DFT results

Formula	Symmetry	System	Method	Remark	Result	experiment
monoclinic NiV	P21/m, No. 11	+1.6% uniaxial strain along [010]	HSE12s	-	lowest optical phonon at the zone centre (negative if imaginary) 16.72 cm⁻¹	-
trigonal Sc2C	P-3m1, No. 164	+0.5% biaxial strain in the (0001) plane	DFT-r2SCAN	-	volume 18.2 Å³/atom	-
orthorhombic ordered Sn0.5Si0.5O2	Cmmm, No. 65	+2% biaxial strain in the (010) plane	DFT-r2SCAN	-	energy relative to the unstrained cell 17.44 meV/atom; mean in-plane stress, positive in tension 14.00 GPa	-
cubic CrNb3C4	Pm-3m, No. 221	-1% biaxial strain in the (001) plane	DFT-r2SCAN	without LO-TO splitting	highest zone-center phonon frequency 637 cm-1	-
AlGa3S2Se4	Cm	-	r2SCAN+D4	-	mean electronic relative permittivity 4.933; long-wavelength refractive index (mean over directions) 2.221	-
tetragonal CdSr2Se2F2	P-4m2, No. 115	-	DD-r2SCANH	-	theoretical smallest direct gap 3.833 eV	-
monoclinic Ag5Pt2	C2/m, No. 12	-	DFT-r2SCAN	-	formation energy -0.01 eV/atom	-
Ag2AlBTe2Se2	C2	-	DFT-PBEsol	-	volume 23.9 Å³/atom	-
LaPtGe3	I4mm	+3% uniaxial strain along [001]	DFT-HSE06	-	density of states within about 0.2 eV of the Fermi level 0.185 states/eV per atom; energy relative to the unstrained cell 6.494 meV/atom; uniaxial stress, positive in tension 3.460 GPa	-
orthorhombic Al2ZnAgLa	Imm2, No. 44	-	DFT-PBEsol	-	formation energy -0.39 eV/atom	-
ZnTe	-	+1.2% uniaxial strain along [001]	DFT-r2SCAN	-	volume 28.6 Å³/atom	unstrained ZnTe (F-43m): volume 28.22 Å³/atom (diffraction)
triclinic LiC2HO2	P-1, No. 2	+1.5% uniaxial strain along [100]	LMBJ	-	theoretical smallest direct gap 4.374 eV	-
rhombohedral ordered Sn0.2Ge0.8S0.2Se0.8	R3m, No. 160	-1% uniaxial strain along [0001]	DFT-PBEsol	doubtful: it relaxed to a cell whose proportions differ from the given one's by over 8%	energy relative to the unstrained cell 0.304 meV/atom; uniaxial stress, positive in tension -0.449 GPa	-
Cs2SrPb2Se4	C2/m	-0.5% biaxial strain in the (001) plane	DD-RSH-CAM	-	theoretical band gap 2.11 eV	-
Bi2STeI2	P3m1	-	PET-MAD-S 1.6+D3(BJ) (machine-learned potential)	-	shear modulus (Hill average) 11.01 GPa; Young's modulus (Hill average) 27.95 GPa; elastic constant C11 48.70 GPa; elastic constant C12 19.06 GPa; elastic constant C13 10.37 GPa; elastic constant C33 22.32 GPa	-
Ni4Al3Ge	Im-3m	-	DFT-HSE06	-	longitudinal speed of sound in a polycrystal 6.327 km/s; transverse speed of sound in a polycrystal 3.280 km/s; elastic Debye temperature 480.2 K	-
Cd3Cu3S2Se4	P-3m1	-	DFT (LDA)	doubtful: it includes the strain energy of another functional's geometry	formation energy -0.29 eV/atom	-
monoclinic ordered Sn0.5Ge0.5Se2	C2/m, No. 12	-	mBJ	-	hole mass (harmonic mean over directions) 0.472 m_e	-
triclinic SnTlAgClF5	P1, No. 1	-	optB88-vdW	-	mean electron effective mass 0.95 m_e	-
tetragonal ordered ZnSe0.25S0.5Te0.25	I-4, No. 82	-	HISS	-	theoretical smallest direct gap 2.989 eV	-
tetragonal Ti2Si	I4/mcm, No. 140	-	DFT-PBEsol	-	volume 15.1 Å³/atom	-
CaSnF6	Fm-3m	-	r2SCAN0	-	theoretical smallest direct gap 9.452 eV	-
monoclinic AuPS2	Pm, No. 6	-	r2SCAN+D3(BJ)	-	volume 21.8 Å³/atom	-
orthorhombic AlHI	Immm, No. 71	on the lattice of InHI	GW (G0W0@r2SCAN)	-	theoretical band gap 2.36 eV	-